{"compound": "Hf₃N₄Ti", "space_group": "R3̄m, #166", "method": "DFT-LDA", "DOS within ~0.2 eV of E_F [states/eV per atom]": 0.296}
{"compound": "S₃SeSn₂", "space_group": "Pmc2₁, #26", "system": "ε_[010] = -2%, uniaxial", "method": "PBE+D3(BJ)", "cell parameter a [Å]": 3.729, "unit cell dimension b [Å]": 6.288, "unit cell dimension c [Å]": 11.89, "mass density [g/cm3]": 4.916, "mean nearest-neighbor separation [Å]": 2.583, "shortest S–X distance (X in the first shell) [Å]": 2.556}
{"compound": "Ge₂NbSi₂Ti", "space_group": "F222, #22", "system": "ε_[010] = -1%, uniaxial", "method": "DFT (PBEsol)", "atomic volume [Å³ per atom]": 14.8}
{"compound": "MoSSe", "system": "sheet, +6% biaxial strain in its plane", "method": "HSE06@PBE", "remark": "doubtful", "conduction band minimum below the vacuum level [eV]": 4.43}
{"compound": "BP₂Sb", "space_group": "P3m1, #156", "system": "3 GPa", "method": "rev-vdW-DF2", "atomic volume [Å³ per atom]": 18.3}
{"compound": "S₆TaTe₂W₃", "space_group": "P3m1, #156", "method": "PBE+D3(BJ)", "cell parameter a [Å]": 3.231, "unit cell dimension c [Å]": 25.29, "mass density [g/cm3]": 8.572, "mean nearest-neighbor separation [Å]": 2.484, "shortest S–X distance (X in the first shell) [Å]": 2.405, "longest center-to-vertex distance in the S coordination polyhedron [Å]": 2.430}
{"compound": "nickel trialuminide", "space_group": "R3̄m, #166", "system": "ε_[0001] = -0.75%, uniaxial", "method": "WC", "DOS within ~0.2 eV of E_F [states/eV per atom]": 0.305, "average electron speed at the Fermi level [10⁵ m/s]": 6.661}
{"compound": "HfIr₂Si₄Ti", "space_group": "Pm, #6", "system": "ε_biax = +1% in the (001) plane", "method": "DFT (PBEsol)", "longest center-to-vertex distance in the Si coordination polyhedron [Å]": 2.792, "lattice strain Δd/d_0 of the (001) planes [%]": -1.175}
{"compound": "CaIn₂Si₂", "space_group": "P4mm, #99", "method": "TPSS", "remark": "doubtful", "DOS within ~0.2 eV of E_F [states/eV per atom]": 0.138}
{"compound": "Ni₇PtSi₄", "space_group": "P3̄m1, #164", "system": "5 GPa", "method": "DFT (PBE)", "DOS within ~0.4 eV of E_F [states/eV per atom]": 0.487}
{"compound": "PbVO3", "space_group": "P4mm", "system": "+1.6% biaxial strain in the (110) plane", "experimental value": "unstrained PbVO3 (P4mm): volume 13.45 Å³/atom (90 K, diffraction)", "method": "PET-OMat-S (machine-learned potential)", "atomic volume [Å³ per atom]": 15.0}
{"compound": "AlInPSb", "space_group": "P3m1, #156", "system": "ε_biax = -2% in the (112̄0) plane", "method": "DFT (PBE)", "lattice strain Δd/d_0 of the (112̄0) planes [%]": 1.630}
{"compound": "antiperovskite BInSc₃", "space_group": "Pm3̄m, #221", "method": "DFT (PBE)", "DOS within ~0.2 eV of E_F [states/eV per atom]": 0.957, "VRH shear modulus G [GPa]": 55.01, "polycrystalline Young's modulus (Hill) [GPa]": 133.6, "single-crystal elastic constant C11 [GPa]": 160.8, "single-crystal elastic constant C12 [GPa]": 36.49, "single-crystal elastic constant C44 [GPa]": 50.69}
{"compound": "CCr₂NW₄", "space_group": "P3̄m1, #164", "method": "PET-OMat-S (machine-learned potential)", "ΔE_f [eV per atom]": 0.24}
{"compound": "GeO₈Si₂Zr", "space_group": "C2/m, #12", "method": "DFT (PBEsol)", "directional harmonic mean hole mass ⟨1/m_h*⟩⁻¹ [m₀]": 1.481, "VRH shear modulus G [GPa]": 137.1, "polycrystalline Young's modulus (Hill) [GPa]": 348.4, "Poisson's ratio (Hill)": 0.271, "v_L (polycrystal) [km/s]": 9.239}
{"compound": "B₂Ga₂N₃P", "space_group": "Pmm2, #25", "system": "2 GPa", "method": "PBE0", "calculated direct band gap [eV]": 3.626}